First-principles data

| Formula | Symmetry | System | observed | Functional | Remark | Result |
|---|---|---|---|---|---|---|
| NiSiGe | F-43m, No. 216 | - | - | r2SCAN meta-GGA | - | N(E) within ~0.2 eV of EF 0.302 states/eV per atom; ⟨vF⟩ 7.762 10⁵ m/s; intraband plasma frequency ωp (isotropic average) 6.167 eV; directionally averaged resistivity–mean free path product 11.58 10⁻¹⁶ Ω m² |
| rhombohedral AlLaO₃ | R-3c, No. 167 | - | electronic permittivity 4.51 (perovskite, single crystal, FTIR reflectivity with factorized TO-LO fit), refractive index 2 (single crystal, at 611 nm) | r2SCAN meta-GGA | - | mean high-frequency relative permittivity 4.398; n_avg (long-wavelength limit, mean over directions) 2.097; birefringence (ne − no) -0.012 |
| GaInO₃ II | - | -1.5% uniaxial strain along [11-20] | - | r2SCAN meta-GGA | without LO-TO splitting | ω_max(Γ) 673 cm-1 |
| AgAuCl₆ | P312, No. 149 | +2.25% shear strain between [0001] and [1-100] | - | SCAN+rVV10 | - | theoretical min. direct gap 0.403 eV |
| V₂LuErO₈ | I-4, No. 82 | - | Lu0.5Er0.5VO4 (alloy, I41/amd): band gap 3.68 eV (diffuse reflectance) | HSE06 hybrid DFT | - | theoretical band gap 4.38 eV |
| cubic BaF₂ | - | -0.8% biaxial strain in the (110) plane | - | optB88-vdW | - | E_strain 0.948 meV atom⁻¹; average in-plane stress (tensile positive) -0.778 GPa |
| Pb₂CGe | P3m1, No. 156 | - | - | PBEsol+D3(BJ) | - | theoretical band gap 0.00 eV |
| Al₃ZnSr₂ | Cm, No. 8 | - | - | GGA-PBEsol | - | bulk modulus B 46 GPa |
| BaPbMgO2Br2 | Cm | - | - | r2SCAN+rVV10 | - | atomic volume 22.8 Å³ per atom |
| MoTiCN | P-3m1, No. 164 | - | - | PET-MAD-S 1.6 (machine-learned potential) | - | G_VRH 171.1 GPa; Young's modulus (Voigt–Reuss–Hill average) 418.5 GPa; C11 482.4 GPa; C12 139.9 GPa; C13 122.9 GPa; C33 528.7 GPa |
| SnNiBaGe₂ | I4mm, No. 107 | - | - | HSE06 hybrid DFT | - | ΔEf -0.43 eV per atom |
| SbTe | I4/mmm, No. 139 | - | - | GGA-PBEsol | - | theoretical band gap 0.00 eV |
| ordered Sn₀.₄Ge₀.₆S₀.₂Se₀.₈ | R3m, No. 160 | - | - | r2SCAN meta-GGA | doubtful: it relaxed to a cell whose proportions differ from the given one's by over 8%; without LO-TO splitting | ω_max(Γ) 247 cm-1 |
| ordered ScTiSi₀.₅Ge₀.₅ | Imma, No. 74 | - | - | GGA-PBEsol | - | bulk modulus B 107 GPa |
| YAlI4 | C2/m | on the lattice of YGaI4 | - | r2SCAN+rVV10 | - | lowest zone-center optical phonon frequency (negative if imaginary) 36.62 cm-1 |
| LaCuC2 | Amm2 | - | - | GGA-PBEsol | - | mass density 6.702 g/cm³; average nearest-neighbor distance ⟨dNN⟩ 1.877 Å; cell parameter a 3.953 Å; lattice constant b 4.528 Å; ⟨d⟩ from the Cu site to its 4 NNs 2.024 Å |
| Co3In2Ge | Cmmm | - | - | vdW-DF2 | - | ΔEf 0.26 eV per atom |
| Hg₃BeS₄ | I-42m, No. 121 | - | - | GGA-PBEsol | - | directionally averaged hole effective mass (harmonic mean) 0.164 m_0; G_VRH 23.05 GPa; Young's modulus (Voigt–Reuss–Hill average) 62.17 GPa; C11 88.01 GPa; C12 59.09 GPa |
| Ga₃AuSc₂ | P3m1, No. 156 | - | - | GGA-PBEsol | - | C33 135.2 GPa; C44 68.29 GPa; isotropic Poisson ratio (VRH) 0.255; aggregate compressional wave velocity VP 4.750 km s⁻¹; shear sound speed (polycrystalline) 2.724 km s⁻¹; θD from elastic constants 344.7 K |
| PtAgMo | I4mm, No. 107 | on the lattice of MoRhPt | - | r2SCAN meta-GGA | - | average nearest-neighbor distance ⟨dNN⟩ 2.690 Å; ⟨d⟩ from the Ag site to its 12 NNs 2.785 Å |
| Au₂ZnCaBa | I-4m2, No. 119 | - | - | GGA-PBEsol | - | bulk modulus B 49 GPa |
| Ga6P2As3Sb | P3m1 | - | - | r2SCAN meta-GGA | - | ΔEf -0.39 eV per atom |
| L12 Fe3Pt | Pm-3m | -1.2% biaxial strain in the (110) plane | - | MEAM (force field) | without LO-TO splitting | ω_max(Γ) 241 cm-1 |
| PdNi2Ge4 | R-3m | +4.5% biaxial strain in the (0001) plane, other dimensions held | - | PET-OMat-S (machine-learned potential) | - | lowest zone-center optical phonon frequency (negative if imaginary) 55.42 cm-1 |